rutile VO2 in P42/mnm by RPBE → average volume per atom 10 Å³ per atom [observed: volume = 9.77 Å³/atom (diffraction)]
TaTiSn2O6 in Pmm2, +2% biaxial strain in (001), no Poisson relaxation by PBEsol → electronic DOS in a window of about ±0.2 eV centered on the Fermi energy 0.367 states/eV per atom, ΔE vs. the undeformed cell 10.93 meV per atom, mean in-plane stress (negative in compression) 6.913 GPa
ferroelectric orthorhombic HfO2 by HSE06@PBE → calculated band gap Eg 6.3 eV [observed: HfO2 (phase not stated): band gap = 5.8 eV (approximate)]
TaVMoSi6 in P2 by PET-MAD-S 1.6 (machine-learned potential) → average volume per atom 13 Å³ per atom
BiCuSCl2 in Cmcm by optB88-vdW → CBM effective mass 0.41 m_e
anti-CdCl2-type Cs2O in R-3m, -3.6% biaxial strain in the (0001) plane by PBE → calculated min. direct gap 0.949 eV [observed: unstrained Cs2O (R-3m): smallest direct gap = 2.2 eV (powder, 4.2 K, optical absorption)]
W2Ta2CN3 in Imm2, ε_[100] = -1.2%, uniaxial by r2SCAN → electronic DOS in a window of about ±0.2 eV centered on the Fermi energy 0.256 states/eV per atom, ΔE vs. the undeformed cell 3.142 meV per atom, uniaxial stress (tension positive) -7.617 GPa
ZrSi5Ge6 in C2 by r2SCAN → calculated band gap Eg 0.6 eV
AlGa in P-3m1, +3.6% isotropic strain within the (0001) plane by PBE (remark: doubtful) → ΔE vs. the undeformed cell 13.08 meV per atom
PbSnCl4 in P2/m by PBE+rVV10L → CBM effective mass 0.54 m_e
GeSi7 in P-4m2, -2% isotropic strain within the (001) plane by PET-MAD-S 1.6 (machine-learned potential) → ΔE vs. the undeformed cell 7.822 meV per atom, mean in-plane stress (negative in compression) -3.134 GPa
MgO in Fm-3m, under 4.5 GPa by rigid-ion Morse (force field) → average volume per atom 9 Å³ per atom [observed: MgO (Fm-3m) at ambient pressure: volume = 9.28 Å³/atom (77 K, diffraction)]